First-principles data

compound; space group; system; theory; remark; result; expt.
BaHfO6SrZr; F-43m; -; SevenNet-l3i5 (machine-learned potential); -; average volume per atom 14.8 Å³/atom; -
InGaAlN3; P63mc; -; r²SCAN; -; calculated minimum direct energy gap 1.330 eV; -
Cd4Hg4S7Se; Pm; (001) biaxial strain, ε_∥ = +1%, ε_⊥ = 0; Stillinger-Weber (force field); -; "total energy per atom referenced to zero strain 2.289 meV per atom; mean in-plane normal stress in the tension-positive convention 1.423 GPa"; -
MnNi6Pt; Fm-3m; -; SevenNet-0 (machine-learned potential); -; "G_VRH 56.31 GPa; isotropic Young's modulus in the Voigt–Reuss–Hill (VRH) scheme 154.1 GPa; C11 239.3 GPa; C12 173.1 GPa; C44 80.31 GPa"; -
NPb3Sb; Pm-3m; -; PBE; -; average volume per atom 26.6 Å³/atom; -
B2 CoFe; -; -; PBEsol; -; average volume per atom 11.0 Å³/atom; volume 11.66 Å³/atom (diffraction)
2H-SSeW; P63mc; -; PET-OMat-S+D3(BJ) (machine-learned potential); -; average volume per atom 18.7 Å³/atom; -
CdInScO4; R3m; -; SevenNet-l3i5 (machine-learned potential); -; "G_VRH 37.37 GPa; isotropic Young's modulus in the Voigt–Reuss–Hill (VRH) scheme 102.4 GPa; C11 192.5 GPa; C12 120.2 GPa; C13 86.54 GPa; C33 212.8 GPa"; -
CoCu2Ni; Imm2; -; PBEsol; -; d_max from Ni to its first coordination shell 2.516 Å; -
MgO8Pt6Sr; Pm-3; -; PBE; doubtful; electronic DOS in a window of about ±0.4 eV centered on the Fermi energy 0.229 states/eV per atom; -
CaO6SrTi2; Cmcm; (001) in-plane biaxial strain of +1%; CHGNet 0.3.0+D3(BJ) (machine-learned potential); -; average volume per atom 11.7 Å³/atom; -
TaNbN2; P-6m2; -; PET-OMAD-S (machine-learned potential); -; min. optical phonon freq. at Γ (imag. as negative) 158.4 1/cm; -
cubic SrF2; Fm-3m; +1.5% biaxial strain in the (001) plane; PBE+D3(BJ); -; calculated minimum direct energy gap 6.777 eV; -
silver monoxide; P42/mmc; (001) in-plane biaxial strain of -1.6%; PBEsol; -; average volume per atom 14.0 Å³/atom; unstrained AgO (C2/c): volume 13.31 Å³/atom (diffraction)
rutile (titania); -; (001) in-plane biaxial strain of +1.5%; PBE; -; min. optical phonon freq. at Γ (imag. as negative) -133.1 1/cm; -
InS; -; sheet; PBE; -; calculated minimum direct energy gap 2.106 eV; -
GaInNSb; Cm; -; LDA; -; calculated VBM–CBM gap 0.00 eV; -
TiSi; Cmmm; -1% uniaxial strain along [001]; PBEsol; -; "electronic DOS in a window of about ±0.2 eV centered on the Fermi energy 0.541 states/eV per atom; total energy per atom referenced to zero strain 0.911 meV per atom; tension-positive uniaxial stress -2.008 GPa"; -
CdHgSe2; P3m1; +1.2% uniaxial strain parallel to [1-100]; PET-OMAD-S (machine-learned potential); -; average volume per atom 28.6 Å³/atom; -
BiF12Li2Sb; P-1; -; PBEsol; -; electron effective mass m* 1.85 m₀; -
8H-carborundum; -; -3% uniaxial strain parallel to [0001]; r²SCAN; -; "hole effective mass (harmonic mean over directions) 0.510 m₀; total energy per atom referenced to zero strain 17.11 meV per atom; tension-positive uniaxial stress -17.91 GPa"; unstrained SiC (6H, P63mc): hole mass 1 m_e
tetragonal strontium hafnium oxide; -; -; HSE06; -; calculated minimum direct energy gap 5.725 eV; SrHfO3 (Pnma): band gap 6.1 eV (film, spectroscopic ellipsometry)
CoGe2Ni; Pmc21; -; MACE-MPA-0 (machine-learned potential); -; average volume per atom 13.5 Å³/atom; -
Nb2O8TiW; Pm; -; PBE; -; enthalpy of formation -2.49 eV per atom; -
iron monoarsenide; P63/mmc; -; vdW-DF2; -; "electronic DOS in a window of about ±0.4 eV centered on the Fermi energy 1.114 states/eV per atom; DOS spin polarization near E_F -55.68 %; largest single-site spin moment (m_max) 2.520 μB"; FeAs (MnP type, Pnma): ordered moment 0.5 μB (for Fe, double-helical spin order)
B4N3P; Pmm2; -; GFN1-xTB (tight binding); without LO-TO splitting; top zone-centre optical mode 1033 1/cm; -
Pd; Fm-3m; -1% biaxial strain in the (001) plane; r²SCAN; -; "electronic DOS in a window of about ±0.2 eV centered on the Fermi energy 2.027 states/eV per atom; average Fermi velocity 2.945 10⁵ m/s; total energy per atom referenced to zero strain 1.290 meV per atom; mean in-plane normal stress in the tension-positive convention -1.345 GPa"; -
potassium germanium triiodide; R3m; -; HSE06@PBE; -; calculated VBM–CBM gap 1.40 eV; -
CsCl-type YZn; -; -; CHGNet 0.3.0 (machine-learned potential); -; "speed of sound (longitudinal, polycrystalline) 3.493 km s⁻¹; v_t (polycrystal) 1.356 km s⁻¹; θ_D from elastic constants 160.8 K"; Debye temperature 306.8 K (single crystal, from elastic constants, single-crystal elastic constants)
Al5Ni; Amm2; -; PBEsol; -; electronic DOS in a window of about ±0.2 eV centered on the Fermi energy 0.438 states/eV per atom; -
Cd7HgS8; Cm; -; PBEsol; -; average volume per atom 24.9 Å³/atom; -
spinel CdLu2S4; -; -; PW91; -; calculated VBM–CBM gap 0.94 eV; band gap 2.5 eV (powder, 300 K, optical)